Calculations on YAgS2 [Pnma, no. 62] with r²SCAN yield a theoretical bandgap of 1.29 eV.

With r²SCAN, we obtain for CaY3Ag4 [P4/mmm, no. 123] a reflection dip wavelength λ_dip of 570 nm and a R at the reflectance dip of 36 %.

In experiments on PbTiO3 (P4mm), the refractive index is 2.668 (ceramic, at 633 nm, 300 K, ellipsometry) and the electronic permittivity is 6.25. Calculations on PbTiO3 (lead titanate) [P21/m, no. 11] with r2SCAN+rVV10 shifted to the HSE06 gap yield a refractive index in the long-wavelength limit of 2.35, a high-frequency dielectric constant ε_∞ of 5.50, a n at 589 nm of 2.44, a long-wavelength Δn of 0.198, a Δn(589 nm) of 0.234 and an Abbe value of 19.

Calculations on YCo4Si6 [I-42m, no. 121] with r²SCAN yield a closest Co–Si contact distance of 2.18 Å and a closest Y–Co contact distance of 2.89 Å.

Calculations on SrCuOSe [P63mc, no. 186] with r²SCAN yield a selenium electric field gradient (V_zz) of -11.7 ×10²¹ V/m² and a Se quadrupolar asymmetry parameter η_Q of 0.00.

With r2SCAN+U, we obtain for CaVF6 [P-1] a ⟨V_Bader⟩(Ca) of 12.1 Å³, a ⟨V_Bader⟩(V) of 6.4 Å³ and a ⟨V_Bader⟩(F) of 16.4 Å³.

Calculations on Ag2Au7Ge2 [Immm, no. 71] with r²SCAN yield a L* of 87, a CIELAB a* of -1, a CIE b* of 6 and a CIELAB chroma C* of 6.

Calculations on Be3WN4 [Pmn21, no. 31] with r²SCAN yield a hole mass along the b-axis of 1.4 mₑ, an a-axis hole mass m_h,a of 1.6 mₑ and a hole effective mass along [001] of 2.5 mₑ.

With r²SCAN, we obtain for CrNiIr2 [I4/mmm, no. 139] a Cr spin moment magnitude (with SOC) of 2.11 μ_B, a Ni spin moment magnitude (with SOC) of 0.78 μ_B, an Ir spin moment magnitude (with SOC) of 0.45 μ_B and a net spin magnetic moment including spin–orbit interaction of 0.54 μB per formula unit.

With r2SCAN+rVV10, we obtain for CsK2TeCl [Cmcm, no. 63] a ⟨V_Bader⟩(Cs) of 44.7 Å³, a ⟨V_Bader⟩(K) of 24.2 Å³, a ⟨V_Bader⟩(Te) of 68.9 Å³ and a ⟨V_Bader⟩(Cl) of 42.7 Å³.

With r2SCAN+U, we obtain for Ni2O(PO4) [I41/amd] a formation energy from the elements of -1.75 eV per atom.

Calculations on CsAgMnCl6 [P312, no. 149] with HSE yield a theoretical minimum direct band gap of 0.64 eV.

With r2SCAN+U+rVV10, we obtain for KBiMnCl6 [P-31c, no. 163] a N_v at 300 K of 9.2e+20 per cm³, a splitting between the top valence band and the next same-spin band of 0.00 eV and an energy separation between the spin-up and spin-down valence-band maxima of 0.38 eV.

Calculations on Ag2NiPdF6 [P-1] with r2SCAN+U yield a mean Bader effective charge Q_B of Ag of 0.79 e, a mean Bader effective charge Q_B of Ni of 1.50 e, a mean Bader effective charge Q_B of Pd of 1.12 e and a mean Bader effective charge Q_B of F of -0.70 e.

Calculations on C9H9BrCuN5 [P-1, no. 2] with r2SCAN+rVV10 yield a closest C–H contact distance of 1.08 Å, a closest N–N contact distance of 1.31 Å, a closest C–N contact distance of 1.33 Å, a closest C–C contact distance of 1.38 Å, a closest Cu–N contact distance of 1.96 Å and a closest Cu–Br contact distance of 2.38 Å.

With HSE, we obtain for FeF3 [C2/m] a theoretical bandgap of 5.13 eV.

Calculations on CaNb2O(P4O13)(P2O7) [C2/m, no. 12] with r²SCAN yield a dE_g/dP of 28.0 meV/GPa, a theoretical band-gap deformation potential dE_g/d ln V of -1.57 eV, a theoretical logarithmic volume derivative of the minimum direct bandgap of -1.57 eV and a hydrostatic bulk modulus of 56.1 GPa.

Calculations on Heusler Co2ZrAl with r²SCAN yield a reflectivity at 450 nm of 49 %, a reflectivity at 550 nm of 45 %, a reflectivity at 633 nm of 45 % and a reflectivity at 650 nm of 46 %.

With r2SCAN+rVV10, we obtain for Ag2Se (silver selenide) [P4/nmm, no. 129] an elastic modulus c11 of 71.4 GPa, an elastic modulus c12 of 25.0 GPa, an elastic modulus c13 of 20.6 GPa, an elastic modulus c33 of 38.7 GPa, an elastic modulus c44 of 5.8 GPa and an elastic modulus c66 of 28.4 GPa.

Calculations on Mg4Ir3Cu [I4/mmm] with r²SCAN yield a cell volume per atom of 14.8 Å³/atom.

Calculations on BaLaSe2 [R-3m, no. 166] with r2SCAN+rVV10 yield a ⟨V_Bader⟩(Ba) of 28.1 Å³, a ⟨V_Bader⟩(La) of 23.8 Å³ and a ⟨V_Bader⟩(Se) of 36.9 Å³.

With r2SCAN + spin-orbit coupling, we obtain for CuIn5Se4S4 [P-42m] an energy separation of the spin-split valence bands of 0.00 meV, a k-linear spin-splitting coefficient of the valence band of 0.07 eV Å, a CB spin splitting of 0.00 meV and a conduction band spin splitting parameter α_c of 0.09 eV Å.

Calculations on C12H8O2S [P21, no. 4] with r2SCAN+rVV10 yield a sulfur electric field gradient (V_zz) of 15.7 ×10²¹ V/m², a S quadrupolar asymmetry parameter η_Q of 0.41, a S quadrupolar coupling constant C_Q (absolute value) of 26.4 MHz and a highest ν_NQR(S) of 13.6 MHz.

With r²SCAN, we obtain for ErV2Ga4 [I4/mmm] a density of states at the Fermi level of 0.48 per eV per atom.